First-principles data

## SnSSe [P3m1, trigonal], two-dimensional crystal, 4 layers
PBE+D3(BJ) results
ionization energy: 6.25 eV

## (110)-oriented lithium aluminum hydride surface [P-43m, cubic], 5.7 Å film
AM05 results
ionization energy: 6.85 eV

## (100)-oriented chromium tantalate surface [Pmn2_1, orthorhombic], 7.6 Å film
GGA-PBEsol results
ionization energy: 5.28 eV

## Al4C2Si, (11-20)-oriented slab, about 7 Å thick (on the ordered crystal's own axes), with Sn for the outermost Si
GGA-PBE results
ionization energy: 4.13 eV

## As2SSe2, two-dimensional crystal
GGA-PBE results
remark: doubtful
ionization energy: 5.15 eV

## stishovite (SiO2) [P42/mnm], (100) surface, 12.7 Å film
GGA-PBE results
ionization energy: 8.55 eV
experiment: SiO2 (amorphous): ionisation energy = 9.4 eV

## (11-20)-oriented ordered In0.5Ga0.5Sb surface [P3m1, trigonal], 6.8 Å film
HSE results
ionization energy: 5.29 eV

## (010)-oriented In5NP3As surface [Imm2, orthorhombic], 4.1 Å film
LDA results
ionization energy: 5.17 eV

## Sn2SSe3 [Pc], sheet, 1 layer
rev-vdW-DF2 results
remark: doubtful
ionization energy: 6.21 eV

## (100)-oriented lanthanum aluminate surface [I4/mcm, tetragonal], 5.4 Å film
GGA-PBE results
ionization energy: 5.64 eV

## (100)-oriented In3PAsSb surface [Imm2, orthorhombic], 8.6 Å film
HSE results
ionization energy: 5.05 eV

## (100)-oriented ordered Zr0.5Ti0.5O2 surface [P2_1, monoclinic], 9.9 Å film
revTPSS results
ionization energy: 7.28 eV

## boron arsenide [P3m1, trigonal], two-dimensional crystal, 1 layer
PW91 results
ionization energy: 4.95 eV

## (010)-oriented ordered Mg0.25Zn0.75S0.75Se0.25 surface [Cm, monoclinic], 9.7 Å film
HSE06+D3(BJ) results
ionization energy: 6.78 eV

## germanium monosulfide, neutral S-on-Ge antisite defect (S_{Ge}) in a sheet, 32-atom cell
GGA-PBEsol results
remark: doubtful
ionization energy: 5.01 eV

## (100)-oriented tetragonal strontium titanate surface [I4/mcm, tetragonal], 8.3 Å film
GGA-PBE results
ionization energy: 6.07 eV
experiment: SrTiO3 (cubic perovskite, Pm-3m): ionisation energy = 7.5 eV ((001) face, photoelectron spectroscopy)

## (100)-oriented MgKAs surface [P4/nmm, tetragonal], 4.6 Å film
HSE06@PBE results
ionization energy: 3.13 eV

## cesium oxide, (11-20)-oriented slab, about 8 Å thick, with K for the outermost Cs
PBE+D3(BJ) results
ionization energy: 1.87 eV

## (110)-oriented SnTiS4 surface [Imma, orthorhombic], 10.2 Å film
PBE+rVV10L results
ionization energy: 6.29 eV

## Cd2ZnS2Se [Imm2], (010) surface, 6.1 Å film
HSE06@PBE results
ionization energy: 6.15 eV

## (110)-oriented zinc-blende cadmium telluride surface, 11.5 Å film
GGA-PBEsol results
ionization energy: 5.24 eV
experiment: ionisation energy = 5.78 eV ((110) face, photothreshold)

## (11-20)-oriented SnGe2SeTe2 surface [P3m1, trigonal], 8.5 Å film
HSE06@PBE results
ionization energy: 5.01 eV

## (110)-oriented ordered Ge0.5Si0.5O2 surface [C222_1, orthorhombic], 10.2 Å film
GGA-PBE results
ionization energy: 8.34 eV

## zirconium disulfide, two-dimensional crystal
HSE results
ionization energy: 6.97 eV